Simulation summary

| crystal | space group | case | functional | remark | volume [Å3/atom] | measured |
|---|---|---|---|---|---|---|
| CaTiMn4Si4 | C2/m | - | PET-OMat-S (machine-learned potential) | - | 15 | - |
| SnGe2Si5 | P3m1 | under biaxial strain of +0.8% in the (0001) plane | revTPSS | - | 22 | - |
| AgCu2Sn | Pm | -1.6% uniaxial strain along [010] | DFT (LDA) | - | 15 | - |
| 51R-silicon carbide | - | under biaxial strain of -1% in the (0001) plane | DFT-PBEsol | - | 10 | unstrained SiC (51-layer polytype, R3m): volume 10.34 Å³/atom (diffraction) |
| CdZn3S2Te2 | P-4m2 | under biaxial strain of -1.6% in the (001) plane | DFT (LDA) | - | 24 | - |
| GdB6 | Pm-3m | - | DFT (r2SCAN) | - | 10 | volume 9.93 Å³/atom (diffraction) |
| Mg2NiAgSb2 | I-4c2 | - | DFT-PBE | - | 21 | - |
| Cu5Co3 | P-6m2 | under 8 GPa | MEAM (force field) | - | 12 | - |
| La3AlC | Pm-3m | +1.5% biaxial strain in the (001) plane | DFT-PBE | - | 29 | - |
| L10 NiFe | P4/mmm | at 20 GPa | EAM (force field) | - | 10 | NiFe (P4/mmm) at ambient pressure: volume 11.49 Å³/atom (diffraction) |
| cesium hexafluoroarsenate | R-3 | - | PET-OMAD-S (machine-learned potential) | - | 18 | - |
| VCuBr2F | P2/m | under 10 GPa | DFT-PBEsol | - | 17 | - |
| tin disulfide | I-42d | - | DFT (LDA) | - | 25 | - |
| In2S2Se | P-3m1 | - | rev-vdW-DF2 | - | 27 | - |
| B4NAs3 | R3m | - | DFT-PBEsol | - | 12 | - |
| BiSb3SeTe5 | R3m | uniaxial strain ∥ [1-100]: -3% | PBE+D3(BJ) | - | 31 | - |
| LaYCu2Sb4 | P4mm | - | MACE-MPA-0 (machine-learned potential) | - | 24 | - |
| InAlO3 | R-3c | - | DFT (LDA) | - | 10 | - |
| Zn6Te5S | P31m | - | DFT (r2SCAN) | - | 27 | - |
| tetragonal barium titanate | P4mm | under biaxial strain of +1% in the (001) plane | rigid-ion Morse (force field) | doubtful | 13 | unstrained BaTiO3 (P4mm): volume 12.86 Å³/atom (diffraction) |
| GeMo3C3Sn | P3m1 | - | PET-OMat-S (machine-learned potential) | - | 16 | - |
| PdAg | Pm | - | RPBE | - | 17 | - |
| NaFe4Sb12 | Im-3 | - | SevenNet-l3i5 (machine-learned potential) | - | 23 | - |
| Ti2NbMoC4 | R3m | - | PET-OMat-S (machine-learned potential) | - | 11 | - |